Within TPSSh, BaSrSi in No. 216 is found to have a calculated band gap Eg of 0.52 eV.
Pb2CdS2Se in No. 139 was studied in DFT (PBEsol), where its near-Fermi-level density of states (DOS, window half-width ≈ 0.4 eV) equals 0.137 states/eV per atom.
NaCaClBr2 in No. 63 was studied in HSE06+SOC, where its calculated largest Eg near the Fermi energy equals 5.393 eV and its calculated HOMO-LUMO gap equals 5.393 eV.
Within HSEsol, a (11-20)-oriented MgScAu2 surface in No. 194 (t_film = 11.3 Å) is found to have a near-Fermi-level density of states (DOS, window half-width ≈ 0.2 eV) of 0.544 states/eV per atom.
Nb substituting for Ti in TiCo4Au in F-43m (1 in 4) was studied in DFT-LDA, where its near-Fermi-level density of states (DOS, window half-width ≈ 0.4 eV) equals 1.366 states/eV per atom, its near-EF spin polarization equals -56.37 %, its total magnetization of the cell equals 16.42 Bohr magnetons and its largest single-site spin moment (m_max) equals 1.219 Bohr magnetons.
Within DFT (PBEsol), BaSr3Se3Te in No. 47 is found to have an average volume per atom of 32.7 Å³/atom.
Within DFT (r2SCAN), a (001)-oriented YCuS2 surface in No. 19 (t_film = 6.2 Å) is found to have a surface energy σ of 0.56 J/m^2.
A neutral Li-on-Sc antisite in LiScNiSi in No. 216 (32-atom supercell) was studied in hybrid DFT (HSE06), where its calculated largest Eg near the Fermi energy equals 0.610 eV and its calculated HOMO-LUMO gap equals 0.000 eV.
Lu2Sn2O7 in No. 227 was studied in DFT (r2SCAN), where its calculated band gap Eg equals 3.44 eV.
A neutral Sb-site vacancy in Au3Sb2 in No. 14 (30-atom supercell) was studied in DFT (PBEsol), where its near-Fermi-level density of states (DOS, window half-width ≈ 0.4 eV) equals 0.396 states/eV per atom.
A Ce substitutional on Nb (site 2 of 2) in BiNbO4 in No. 2 (1/4 substitution) was studied in N12, where its calculated largest Eg near the Fermi energy equals 0.602 eV and its calculated HOMO-LUMO gap equals 0.000 eV. Experimentally, BiNbO4 (P-1) has an optical gap of 3.36 eV (at an unstated temperature, by diffuse reflectance, on a polycrystal).
Co3AgCu3 in Cm was studied in DFT (r2SCAN), where its magnetic moment per atom equals 0.79 μ_B/atom.